Compound, Space group, Case, Theory, Remark, Result, measured
Ag2ZnSiSe2S2, C2, -, MS-PBEl, -, CBM effective mass 0.17 m₀, -
MgHgTeSe, Pmm2, -, WC, -, V/N 31 Å3/atom, -
Ag2HgGeSe2Te2, Fmm2, uniaxially strained by +3% along [100], DFT (PBEsol), -, V/N 29 Å3/atom, -
Pd4SiGe, Imma, -, r2SCAN+SOC, -, average DOS within approximately ±0.4 eV of the Fermi level 0.185 states/eV per atom; formation energy referenced to the P4/nmm phases of Pd2Si and Pd2Ge 4.561 meV/atom, -
ZnGa4P4S, R3m, -, r2SCAN meta-GGA, without LO-TO splitting, ω_max(Γ) 385 cm^-1, -
Ti2VWN2, P4mm, -, r2SCAN meta-GGA, -, V/N 12 Å3/atom, -
Sc3Co6CdIn2, C2/m, -, HSE06 hybrid DFT, -, average DOS within approximately ±0.4 eV of the Fermi level 0.302 states/eV per atom, -
AgCd2GaS4, I-42m, -, DFT (PBEsol), doubtful, static relative permittivity 10, -
FeB, Cmcm, -, CHGNet 0.3.0 (machine-learned potential), -, V/N 8 Å3/atom, "FeB (Pnma): volume = 8.23 Å³/atom (300 K, diffraction)"
K2GeBr4, C2/m, -1% (001) biaxial strain, DFT-LDA, -, V/N 29 Å3/atom, -
HgSnSe, Cmme, +2% (001) biaxial strain, rVV10, without LO-TO splitting, ω_max(Γ) 146 cm^-1, -
MoAs2, C2/m, -1.6% (001) biaxial strain, r2SCAN meta-GGA, -, longest As–neighbour distance in the first coordination sphere 2.910 Å; ε⊥ (normal to the (001) plane) 1.007 %, -
LiScSn2O6, R3, uniaxially strained by +1.2% along [0001], r2SCAN+rVV10, -, V/N 11 Å3/atom, -
Rh2Ru, Immm, -, DFT (PBEsol), -, bulk elastic modulus 315 GPa, -
Rh2In2Sn, P-3m1, -, SevenNet-l3i5 (machine-learned potential), -, G_Hill 25.07 GPa; E_Hill 69.90 GPa; c11 139.2 GPa; c12 96.83 GPa; c13 88.89 GPa; c33 161.4 GPa, -
MnTe, Cmc2_1, -, MACE-MPA-0 (machine-learned potential), doubtful, V/N 33 Å3/atom, MnTe (P63/mmc): volume = 25.20 Å³/atom (diffraction)